Calculated properties

r2SCAN predicts that CdHgZn2Se4 (P3m1) has a lowest optical phonon at the zone centre (negative if imaginary) of 20.42 cm⁻¹. In the lab, unstrained HgO (Pnma) shows a volume of 16.07 Å³/atom (diffraction). PBEsol+D3(BJ) gives montroydite (HgO) (Pnma) ((001) biaxial strain, ε = -2%) (remark: doubtful: it relaxed to a cell whose proportions differ from the given one's by over 8%) a volume of 14.1 Å³/atom. PET-OMat-S (machine-learned potential) predicts that Cu4PtTa (F-43m) has an energy of formation of -0.17 eV/atom. HSE06 gives SrRbCO3F (P-6m2) a calculated smallest direct gap of 6.074 eV. r2SCAN predicts that ZnCdBeS3 (Cm) has a volume of 19.3 Å³/atom. PBEsol gives WTiPd4 (P4/mmm) a bulk modulus of 210 GPa. PBEsol gives RuMg2H6 (Fm-3m) (remark: without LO-TO splitting) a top optical phonon of 1993 cm-1. In the lab, H4NF (P63mc) shows a volume of 10.17 Å³/atom (diffraction). PBEsol predicts that H4NF (P-43m) has a volume of 5.7 Å³/atom.